When rhombohedral Si9C [R3m, rhombohedral] is calculated with Tersoff (force field), the volume per atom is 18.0 A^3/atom. Experiment gives CaMoO4 (I41/a) a volume of 12.99 Å³/atom (298 K, diffraction). We ran TPSS on tetragonal calcium molybdate [I4_1/amd, tetragonal] and found that its volume per atom is 15.3 A^3/atom. When MgCdTe2 [P3m1] is calculated with DFT-PBE, the volume per atom is 35.4 A^3/atom. When tetragonal BaCa2PbO [P4/mmm, tetragonal] is calculated with DFT-PBEsol, the volume per atom is 26.0 A^3/atom. When InGaN2 [R3m] is calculated with DFT-PBE, the volume per atom is 13.9 A^3/atom. When RhPbBi [Ima2] is calculated with PET-OMAD-S (machine-learned potential), the volume per atom is 22.1 A^3/atom. When monoclinic YScN2 [C2/m, monoclinic] is calculated with SevenNet-0 (machine-learned potential), the volume per atom is 13.2 A^3/atom. In experiments on RuAs2 (Pnnm), the volume is 16.61 Å³/atom (diffraction). We ran PET-OMat-S (machine-learned potential) on marcasite-type RuAs2 [Pnnm] and found that its volume per atom is 17.2 A^3/atom. Experimentally, Li (R-3m) has a volume of 21.06 Å³/atom (20 K, diffraction). We ran vdW-DF-cx on Sm-type lithium metal and found that its volume per atom is 20.9 A^3/atom. When monoclinic Ga6P5As [C2, monoclinic] is calculated with MACE-MPA-0 (machine-learned potential), the volume per atom is 21.3 A^3/atom. When tetragonal ordered Ta0.5Nb0.5Co3 [P4/mmm, tetragonal] is calculated with DFT-PBEsol, the volume per atom is 11.5 A^3/atom. When orthorhombic GaZrP2F [Amm2, orthorhombic] is calculated with PET-MAD-S 1.6+D3(BJ) (machine-learned potential), the volume per atom is 18.8 A^3/atom. Experiment gives RuAl (Pm-3m) a volume of 13.39 Å³/atom (diffraction). We ran PET-OMat-S (machine-learned potential) on CsCl-type ruthenium aluminide and found that its volume per atom is 13.6 A^3/atom. We ran DFT (r2SCAN) on orthorhombic TiTaGe2Si2 [F222, orthorhombic] and found that its volume per atom is 15.1 A^3/atom. When cubic Li3VS4 [P-43m, cubic] is calculated with BLYP, the volume per atom is 28.0 A^3/atom. When tetragonal CdSn2CuO4 [P4mm, tetragonal] is calculated with DFT (LDA), the volume per atom is 14.1 A^3/atom. Experimentally, Zr3Al (Pm-3m) has a volume of 21.18 Å³/atom (diffraction). We ran MACE-MPA-0 (machine-learned potential) on L12 Zr3Al and found that its volume per atom is 21.0 A^3/atom. When orthorhombic Ru3RhCo2Al6 [Cmmm, orthorhombic] is calculated with PET-OMat-S (machine-learned potential), the volume per atom is 12.9 A^3/atom. We ran SevenNet-0 (machine-learned potential) on orthorhombic CaBaZr2O6 [Amm2, orthorhombic] and found that its volume per atom is 14.9 A^3/atom. Measurements on PdSe (P42/mbc) find a volume of 19.50 Å³/atom (153 K, diffraction). We ran DFT-PBEsol on hexagonal palladium(II) selenide [P6_3/mmc, hexagonal] and found that its volume per atom is 17.9 A^3/atom. In experiments on NiSi (Pnma), the volume is 12.10 Å³/atom (diffraction). We ran DFT-PBE on B20 nickel monosilicide [P2_13, cubic] and found that its volume per atom is 11.5 A^3/atom. Measurements on CuInO2 (R-3m) find a volume of 13.60 Å³/atom (diffraction). When CuInO2 [P3m1] is calculated with DFT-PBE, the volume per atom is 14.4 A^3/atom. Experiment gives SiC (R3m) a volume of 10.35 Å³/atom (diffraction). When SiC [P21] is calculated with GFN1-xTB (tight binding), the volume per atom is 11.6 A^3/atom. As measured, Rb2Sn2O3 (R-3m) has a volume of 23.07 Å³/atom (diffraction). We ran SevenNet-0+D3(BJ) (machine-learned potential) on Rb2Sn2O3 [R-3m] and found that its volume per atom is 23.0 A^3/atom. In experiments on FePt (P4/mmm), the volume is 13.80 Å³/atom (diffraction). When L10 iron platinum [P4/mmm, tetragonal] is calculated with PET-OMat-S (machine-learned potential), the volume per atom is 13.0 A^3/atom. We ran DFT (LDA) on monoclinic In4SnGeSi2O14 [Cm, monoclinic] and found that its volume per atom is 12.4 A^3/atom. When tetragonal ordered Sc0.5Al0.5N [P4/mmm, tetragonal] is calculated with DFT (r2SCAN), the volume per atom is 10.1 A^3/atom. When PbCd2Zn3Se6 [Cm] is calculated with PET-MAD-S 1.6 (machine-learned potential), the volume per atom is 26.1 A^3/atom. We ran DFT (r2SCAN) on cubic ordered Sc0.25In0.75N [Pm-3m, cubic] and found that its volume per atom is 12.3 A^3/atom. When As2Se3 (C2/m) is measured, the volume is 23.13 Å³/atom (diffraction). We ran r2SCAN+D3(BJ) on monoclinic arsenic selenide [C2/m, monoclinic] and found that its volume per atom is 24.0 A^3/atom. When Hf2Al3 [Fdd2] is calculated with DFT-PBEsol, the volume per atom is 17.8 A^3/atom. We ran DFT-PBEsol on Fe2CoNi [P4/mmm] and found that its volume per atom is 11.0 A^3/atom.